Computed values

[DFT-PBEsol] Ge1 Sc2 Se2 Te2 (space group I-4m2, #119), -0.8% isotropic strain within the (001) plane: lattice constant a = 5.544 Å, lattice constant c = 11.43 Å, density = 5.444 g/cm³, mean distance to the nearest neighbour = 2.757 Å, shortest distance from Ge to its first shell of neighbours = 2.775 Å, longest distance from Ge to its first shell of neighbours = 2.893 Å
[DFT-PBEsol] S1 Sn3 Te2 (space group P-3m1, #164), under uniaxial strain of -2% in the [0001] direction: lattice constant a = 4.356 Å, lattice constant c = 10.28 Å, density = 6.321 g/cm³, mean distance to the nearest neighbour = 3.011 Å, shortest distance from Sn to its first shell of neighbours = 2.902 Å, longest distance from Sn to its first shell of neighbours = 3.122 Å
[DFT-PBE] ZnSnBr6, sheet: lattice constant a = 6.737 Å, mean distance to the nearest neighbour = 2.650 Å, height between the outermost atoms = 3.060 Å
[DFT-PBEsol] Cu8 Mg3 Pd1 (space group P-4m2, #115): lattice constant a = 4.829 Å, lattice constant c = 6.937 Å, density = 7.060 g/cm³, mean distance to the nearest neighbour = 2.536 Å, shortest distance from Cu to its first shell of neighbours = 2.404 Å, longest distance from Cu to its first shell of neighbours = 2.868 Å
[DFT-PBEsol] Co2 Fe2 Mn1 Ni7 (space group Amm2, #38), -2.4% isotropic strain within the (001) plane: lattice constant a = 3.454 Å, lattice constant b = 4.785 Å, lattice constant c = 14.95 Å, density = 9.345 g/cm³, mean distance to the nearest neighbour = 2.388 Å, shortest distance from Fe to its first shell of neighbours = 2.393 Å
[DFT-PBE] Cu2 Ni1 Zn1 (space group P4/mmm, #123): lattice constant a = 3.606 Å, lattice constant c = 3.708 Å, density = 8.649 g/cm³, mean distance to the nearest neighbour = 2.550 Å, shortest distance from Cu to its first shell of neighbours = 2.550 Å, longest distance from Cu to its first shell of neighbours = 2.586 Å; vs expt.: a = 3.635, c = 3.635 Å
[DFT-PBE] Nb1 O6 Pb2 Zr1 (space group P4/mmm, #123): lattice constant a = 4.136 Å, lattice constant c = 8.278 Å, density = 8.145 g/cm³, mean distance to the nearest neighbour = 2.223 Å, shortest distance from Pb to its first shell of neighbours = 2.922 Å, longest distance from Pb to its first shell of neighbours = 2.929 Å
[DFT-PBEsol] Co1 Ni1 Si4 (space group R-3m, #166): lattice constant a = 3.770 Å, lattice constant c = 37.05 Å, density = 5.025 g/cm³, mean distance to the nearest neighbour = 2.280 Å, shortest distance from Ni to its first shell of neighbours = 2.299 Å, longest distance from Ni to its first shell of neighbours = 2.391 Å
[DFT-PBEsol] Ga4 Na1 (space group I4/mmm, #139), under uniaxial strain of -0.5% in the [001] direction: lattice constant a = 4.217 Å, lattice constant c = 11.16 Å, density = 5.050 g/cm³, mean distance to the nearest neighbour = 2.682 Å, shortest distance from Ga to its first shell of neighbours = 2.472 Å, longest distance from Ga to its first shell of neighbours = 2.620 Å; vs expt.: unstrained Ga4 Na1 (I4/mmm): a = 4.226, c = 11.263 Å
[DFT-PBE] Ni1 Si8 Ti7 (space group Cm, #8): lattice constant a = 9.923 Å, lattice constant b = 7.226 Å, lattice constant c = 6.575 Å, density = 4.356 g/cm³, mean distance to the nearest neighbour = 2.465 Å, β of the conventional cell = 90.06 °
[DFT-PBEsol] Ru1 Si1 Zr1 (space group P-62m, #189), P = 3 GPa: lattice constant a = 6.614 Å, lattice constant c = 3.645 Å, density = 7.948 g/cm³, mean distance to the nearest neighbour = 2.549 Å, shortest distance from Zr to its first shell of neighbours = 2.699 Å, longest distance from Zr to its first shell of neighbours = 3.004 Å; vs expt.: Ru1 Si1 Zr1 (Fe2P type, P-62m) at ambient pressure: a = 6.684, c = 3.672 Å (298 K)
[DFT-r2SCAN] Al1 In1 O3 (space group I4/mcm, #140): lattice constant a = 5.249 Å, lattice constant c = 7.163 Å, density = 6.387 g/cm³, mean distance to the nearest neighbour = 1.934 Å
[DFT-PBEsol] CaFeF4 (space group I4/mcm), -2.4% biaxial strain in the (001) plane: lattice constant a = 5.207 Å, lattice constant c = 10.78 Å, density = 3.906 g/cm³, mean distance to the nearest neighbour = 2.051 Å, shortest distance from Fe to its first shell of neighbours = 2.000 Å, longest distance from Fe to its first shell of neighbours = 2.000 Å
[DFT-PBEsol] C3 Ge1 Pb4 (space group P-4m2, #115), +1.5% isotropic strain within the (001) plane: lattice constant a = 3.897 Å, lattice constant c = 11.45 Å, density = 8.950 g/cm³, mean distance to the nearest neighbour = 2.375 Å, shortest distance from Ge to its first shell of neighbours = 2.712 Å, longest distance from Ge to its first shell of neighbours = 2.712 Å
[DFT-r2SCAN] B2 NiAl (space group Pm-3m, #221), P = 3 GPa: lattice constant a = 2.847 Å, density = 6.164 g/cm³, mean distance to the nearest neighbour = 2.466 Å, shortest distance from Al to its first shell of neighbours = 2.466 Å, longest distance from Al to its first shell of neighbours = 2.466 Å, change in volume = -1.620 %; vs expt.: NiAl (Pm-3m) at ambient pressure: a = 2.887 Å (298 K), density = 5.86 g/cm³
[DFT-PBE] C1 Mo1 Ti1 (space group P3m1, #156): lattice constant a = 3.014 Å, lattice constant c = 4.820 Å, density = 6.824 g/cm³, mean distance to the nearest neighbour = 2.119 Å, shortest distance from C to its first shell of neighbours = 2.116 Å, longest distance from C to its first shell of neighbours = 2.125 Å
[DFT-r2SCAN] ZrTi3O8 (space group C222): lattice constant a = 5.426 Å, lattice constant b = 9.914 Å, lattice constant c = 5.435 Å, density = 4.122 g/cm³, mean distance to the nearest neighbour = 1.946 Å
[DFT-PBEsol] ordered In0.5Al0.5P0.5Sb0.5 (space group Pmm2, #25), P = 1 GPa: lattice constant a = 5.222 Å, lattice constant b = 5.210 Å, lattice constant c = 3.135 Å, density = 5.734 g/cm³, mean distance to the nearest neighbour = 2.688 Å, shortest distance from In to its first shell of neighbours = 2.661 Å
[DFT-PBEsol] Al2 B1 Ga3 N6 (space group Cm, #8), P = 2 GPa: lattice constant a = 11.20 Å, lattice constant b = 3.044 Å, lattice constant c = 7.307 Å, density = 4.952 g/cm³, mean distance to the nearest neighbour = 1.791 Å, shortest distance from B to its first shell of neighbours = 1.606 Å
[rev-vdW-DF2] B2 N1 P1 (space group C2/m, #12): lattice constant a = 14.40 Å, lattice constant b = 2.832 Å, lattice constant c = 5.047 Å, density = 2.267 g/cm³, mean distance to the nearest neighbour = 1.562 Å, β of the conventional cell = 108.5 °
[DFT-PBEsol] Cd1 O2 Pb1, 2D slab: lattice constant a = 4.177 Å, mean distance to the nearest neighbour = 2.219 Å, height between the outermost atoms = 1.688 Å, shortest distance from Pb to its first shell of neighbours = 2.354 Å, longest distance from Pb to its first shell of neighbours = 2.354 Å
[DFT-PBE] Ni2GeSi (space group Pmm2): lattice constant a = 3.205 Å, lattice constant b = 3.266 Å, lattice constant c = 4.802 Å, density = 7.206 g/cm³, mean distance to the nearest neighbour = 2.368 Å, shortest distance from Si to its first shell of neighbours = 2.337 Å
[DFT-PBE] O3 W1 (space group Pbca, #61), under uniaxial strain of -1% in the [001] direction: lattice constant a = 7.609 Å, lattice constant b = 7.852 Å, lattice constant c = 7.640 Å, density = 6.747 g/cm³, mean distance to the nearest neighbour = 1.810 Å, shortest distance from O to its first shell of neighbours = 1.784 Å; vs expt.: unstrained O3 W1 (P21/c): density = 7.16 g/cm³ (specific gravity)
[DFT (LDA)] Br1 Cr1 S1, 2D slab: lattice constant a = 3.442 Å, lattice constant b = 4.605 Å, mean distance to the nearest neighbour = 2.375 Å, height between the outermost atoms = 5.539 Å
[DFT-r2SCAN] Ti2 W3 (space group Fmmm, #69): lattice constant a = 3.173 Å, lattice constant b = 4.511 Å, lattice constant c = 22.34 Å, density = 13.45 g/cm³, mean distance to the nearest neighbour = 2.727 Å, shortest distance from W to its first shell of neighbours = 2.708 Å
[DFT-PBE] orthorhombic NiGe (space group Pnma, #62), +0.8% isotropic strain within the (010) plane: lattice constant a = 5.445 Å, lattice constant b = 3.444 Å, lattice constant c = 5.896 Å, density = 7.889 g/cm³, mean distance to the nearest neighbour = 2.361 Å, shortest distance from Ni to its first shell of neighbours = 2.361 Å; vs expt.: NiGe (Pnma): a = 5.381, b = 3.428, c = 5.811 Å (diffraction, on the paper's own axes)
[DFT-PBE] 51R-SiC (space group R3m), -0.8% biaxial strain in the (0001) plane: lattice constant a = 3.070 Å, lattice constant c = 129.3 Å, density = 3.218 g/cm³, mean distance to the nearest neighbour = 1.883 Å, shortest distance from Si to its first shell of neighbours = 1.882 Å, longest distance from Si to its first shell of neighbours = 1.902 Å; vs expt.: unstrained SiC (51R, R3m): a = 3.079, c = 128.43 Å, density = 3.218 g/cm³ (300 K)
[DFT-PBEsol] Cu6 Ir3 Pt1 (space group P-6m2, #187), +2.4% isotropic strain within the (0001) plane: lattice constant a = 2.711 Å, lattice constant c = 20.77 Å, density = 14.48 g/cm³, mean distance to the nearest neighbour = 2.561 Å, shortest distance from Cu to its first shell of neighbours = 2.507 Å, longest distance from Cu to its first shell of neighbours = 2.711 Å
[DFT-PBEsol] SrZrZn4Sb4 (space group P2/m), +1.5% biaxial strain in the (001) plane: lattice constant a = 7.074 Å, lattice constant b = 4.553 Å, lattice constant c = 7.553 Å, density = 6.333 g/cm³, mean distance to the nearest neighbour = 2.747 Å, shortest distance from Sb to its first shell of neighbours = 2.638 Å
[DFT-PBEsol] Cd6 S2 Se3 Te1 (space group P31m, #157), under uniaxial strain of -1.2% in the [0001] direction: lattice constant a = 7.461 Å, lattice constant c = 6.919 Å, density = 5.491 g/cm³, mean distance to the nearest neighbour = 2.586 Å, shortest distance from Se to its first shell of neighbours = 2.632 Å, longest distance from Se to its first shell of neighbours = 2.637 Å
[DFT (LDA)] Hf1 N4 Nb2 V1 (space group P2/m, #10), -1.6% isotropic strain within the (100) plane: lattice constant a = 5.327 Å, lattice constant b = 3.009 Å, lattice constant c = 5.240 Å, density = 9.845 g/cm³, mean distance to the nearest neighbour = 2.121 Å, shortest distance from Hf to its first shell of neighbours = 2.152 Å
[DFT-r2SCAN] Ti1 W3 (space group C2/m, #12), under uniaxial strain of -1% in the [010] direction: lattice constant a = 9.566 Å, lattice constant b = 4.424 Å, lattice constant c = 6.365 Å, density = 15.68 g/cm³, mean distance to the nearest neighbour = 2.712 Å, shortest distance from W to its first shell of neighbours = 2.705 Å